{"formula": "orthorhombic NbCuCs2Se4", "sg": "Fddd", "xc": "DFT-PBEsol", "volume [Å3/atom]": 32.4, "lab value": "volume 33.39 Å³/atom (293 K, diffraction)"}
{"formula": "cubic GeSb (germanium antimonide)", "sg": "Fm-3m", "xc": "PET-OMat-S (machine-learned potential)", "volume [Å3/atom]": 24.8}
{"formula": "rhombohedral Al4InY3O12", "sg": "R3", "xc": "MACE-MPA-0 (machine-learned potential)", "volume [Å3/atom]": 11.5}
{"formula": "monoclinic InScSi2O7", "sg": "C2", "xc": "SevenNet-0 (machine-learned potential)", "volume [Å3/atom]": 12.1}
{"formula": "monoclinic Zn3Mg3Hg4S4Te6", "sg": "Pm", "xc": "SevenNet-l3i5+D3(BJ) (machine-learned potential)", "volume [Å3/atom]": 28.4}
{"formula": "orthorhombic W2Ta", "sg": "Fmmm", "xc": "EAM (force field)", "volume [Å3/atom]": 16.4}
{"formula": "Zn6SeTe5", "sg": "C2", "xc": "Stillinger-Weber (force field)", "volume [Å3/atom]": 27.4}
{"formula": "Ge2Se3S", "sg": "P1", "xc": "DFT-PBEsol", "volume [Å3/atom]": 28.0}
{"formula": "orthorhombic Zn2SiO4 (zinc silicate)", "sg": "Pbam", "xc": "DFT-PBEsol", "volume [Å3/atom]": 9.1, "lab value": "Zn2SiO4 (R-3): volume 12.42 Å³/atom (diffraction)"}
{"formula": "CaMg3H8", "sg": "Immm", "xc": "DFT-PBEsol", "volume [Å3/atom]": 11.2}
{"formula": "zinc-blende indium nitride", "xc": "DFT-PBE", "volume [Å3/atom]": 16.0, "lab value": "InN (P63mc): volume 15.39 Å³/atom (diffraction)"}
{"formula": "monoclinic NbVSe4", "sg": "P21/c", "xc": "PET-OMat-S (machine-learned potential)", "volume [Å3/atom]": 21.2}